{"formula": "C18H10Cl2O2S2", "sg": "P-1", "case": "at 4.5 GPa", "xc": "DD-r2SCANH", "calculated lowest direct bandgap [eV]": 2.432, "expt.": "C18H10Cl2O2S2 (P-1) at ambient pressure: optical gap 2.08 eV (295 K, optical spectroscopy)"}
{"formula": "WTa3Se8", "sg": "P-6m2", "xc": "SCAN", "remark": "doubtful: it includes the strain energy of another functional's geometry", "formation energy from the elements [eV per atom]": -0.8}
{"formula": "ordered In0.25Al0.75Sb0.25As0.75", "sg": "P3m1", "case": "-2% biaxial strain in the (0001) plane", "xc": "PET-MAD-S 1.6 (machine-learned potential)", "elastic strain energy [meV atom⁻¹]": 8.902, "average in-plane stress (σxx + σyy)/2 (tensile > 0) [GPa]": -2.838}
{"formula": "NbPd2CoSi4", "sg": "Pm", "case": "on the lattice of ZrPd2CoSi4", "xc": "r2SCAN", "near-Fermi-level density of states (DOS, window half-width ≈ 0.2 eV) [states/eV per atom]": 0.329}
{"formula": "NaLu2NbO6", "sg": "R3", "case": "R3 order with 75% unlike pairs", "xc": "HSE06", "energy per atom referenced to the R3-ordered phase with 100% unlike pairs [meV atom⁻¹]": -9.631}
{"formula": "Cs4IrS4", "sg": "C2/m", "case": "+3% uniaxial strain along [100]", "xc": "HSE06", "remark": "not the ground state", "a [Å]": 11.61, "unit-cell edge length b [Å]": 7.972, "lattice parameter c [Å]": 7.285, "density [g/cm^3]": 4.292, "avg. NN distance rNN [Å]": 2.823, "shortest center-to-vertex distance in the Cs coordination polyhedron [Å]": 3.453}
{"formula": "Ta8Ru3Cu", "sg": "P4/mmm", "xc": "PBEsol", "formation energy from the elements [eV per atom]": -0.2}
{"formula": "ordered Ba0.5Sr0.5Co2P4", "sg": "P4/mmm", "case": "+2% biaxial strain in the (001) plane", "xc": "r2SCAN", "a [Å]": 6.710, "lattice parameter c [Å]": 5.353, "density [g/cm^3]": 4.882, "avg. NN distance rNN [Å]": 2.314, "shortest center-to-vertex distance in the Co coordination polyhedron [Å]": 2.172, "longest Co–neighbour distance in the first coordination sphere [Å]": 2.186}
{"formula": "Sr2Li2STeF2", "sg": "P4mm", "xc": "r2SCAN+rVV10", "onset of the high-absorption region (α ≥ 10/μm) [eV]": 4.276, "reflectivity R(λ = 589 nm) [%]": 13.45, "n at 589 nm": 2.158, "imaginary part of the refractive index at 589 nm": 0.000, "n at 193 nm": 1.895, "imaginary part of the refractive index at 193 nm": 1.324}
{"formula": "Fe12Mn3Ni", "sg": "Pm-3m", "xc": "PBEsol", "volume [Å^3/atom]": 11}
{"formula": "CoPt", "sg": "P4/nmm", "xc": "PBEsol", "lowest zone-center optical phonon frequency (negative if imaginary) [cm^-1]": 90.54}
{"formula": "Sc3As2S", "sg": "P-3m1", "xc": "PET-MAD-S 1.6 (machine-learned potential)", "B0 [GPa]": 85}
{"formula": "orthorhombic I", "sg": "Cmce", "xc": "r2SCAN+D3(BJ)", "volume [Å^3/atom]": 42, "expt.": "volume 41.15 Å³/atom (100 K, diffraction)"}
{"formula": "Chevrel-phase Mo3Te4", "case": "+1.6% biaxial strain in the (11-20) plane", "xc": "PET-MAD-S 1.6 (machine-learned potential)", "elastic strain energy [meV atom⁻¹]": 2.075, "average in-plane stress (σxx + σyy)/2 (tensile > 0) [GPa]": 0.773}
{"formula": "PtCuGaCd", "sg": "F-43m", "xc": "HSE06", "near-Fermi-level density of states (DOS, window half-width ≈ 0.2 eV) [states/eV per atom]": 0.245, "mean Fermi velocity ⟨vF⟩ [10⁵ m/s]": 13.53, "G_Hill [GPa]": 11.27, "Hill-averaged Young's modulus [GPa]": 32.88, "elastic constant C11 [GPa]": 137.7, "elastic constant C12 [GPa]": 132.3}
{"formula": "NaZn2AlSe4", "sg": "Ama2", "xc": "N12", "formation energy from the elements [eV per atom]": -0.7}
{"formula": "BeCd5Te6", "sg": "P3m1", "case": "-2.4% biaxial strain in the (11-20) plane", "xc": "PET-MAD-S 1.6 (machine-learned potential)", "elastic strain energy [meV atom⁻¹]": 6.723, "average in-plane stress (σxx + σyy)/2 (tensile > 0) [GPa]": -1.374}
{"formula": "Ge2MnTe4", "sg": "R-3m", "case": "+0.5% biaxial strain in the (0001) plane", "xc": "r2SCAN+rVV10", "near-Fermi-level density of states (DOS, window half-width ≈ 0.2 eV) [states/eV per atom]": 0.417, "spin polarization around the Fermi energy [%]": 58.95, "max. atomic spin moment ms [Bohr magnetons]": 3.904, "average in-plane stress (σxx + σyy)/2 (tensile > 0) [GPa]": 0.467}
{"formula": "CuMnGaS3", "sg": "P1", "case": "spins up-down-up-down", "xc": "HSE06", "net magnetization [μ_B/atom]": 0.0}
{"formula": "U3Sb4", "sg": "I-43d", "xc": "MS1", "net magnetization [μ_B/atom]": 0.9, "expt.": "saturation moment per atom 0.669 μB (Th3P4 type)"}
{"formula": "UAgSn", "sg": "P6_3/mmc", "xc": "SevenNet-l3i5 (machine-learned potential)", "B0 [GPa]": 70}
{"formula": "AgTlO2", "sg": "R-3m", "xc": "SCAN", "near-Fermi-level density of states (DOS, window half-width ≈ 0.2 eV) [states/eV per atom]": 0.233, "mean Fermi velocity ⟨vF⟩ [10⁵ m/s]": 2.177}
{"formula": "Rb2KCu3Bi2", "sg": "R-3m", "xc": "r2SCAN+D3(BJ)", "calculated E_gap [eV]": 1.4}
{"formula": "CaPtP6", "sg": "C2/m", "xc": "PET-OMat-S (machine-learned potential)", "lowest zone-center optical phonon frequency (negative if imaginary) [cm^-1]": 50.22}
{"formula": "Ni5In2", "sg": "Cccm", "case": "-3% biaxial strain in the (001) plane", "xc": "PBEsol", "volume [Å^3/atom]": 13}
{"formula": "MnFe3N4", "sg": "Pc", "xc": "M11-L", "remark": "doubtful: the average over energy may be far from the value at the Fermi level itself, and can even change the other way", "near-Fermi-level density of states (DOS, window half-width ≈ 0.4 eV) [states/eV per atom]": 0.482}
{"formula": "ordered Sc3Bi2Se0.5S0.5", "sg": "C2", "xc": "PBEsol", "near-Fermi-level density of states (DOS, window half-width ≈ 0.4 eV) [states/eV per atom]": 0.471}
{"formula": "ScMn6Al2Ge4", "sg": "P-6m2", "case": "spins ferromagnetic", "xc": "WC", "net magnetization [μ_B/atom]": 0.7}
{"formula": "Ti3Co2NiSi3", "sg": "Cm", "case": "+0.75% biaxial strain in the (001) plane", "xc": "r2SCAN", "volume [Å^3/atom]": 14}
{"formula": "K2WF6", "sg": "P-62m", "xc": "mBEEF", "remark": "doubtful: it includes the strain energy of another functional's geometry", "formation energy from the elements [eV per atom]": -2.4}
{"formula": "TaRuPt4", "sg": "F-43m", "xc": "SevenNet-0 (machine-learned potential)", "remark": "without LO-TO splitting", "ω_max(Γ) [cm^-1]": 282}
{"formula": "MgTaCo2", "sg": "Fm-3m", "xc": "LDA", "remark": "doubtful", "volume [Å^3/atom]": 13}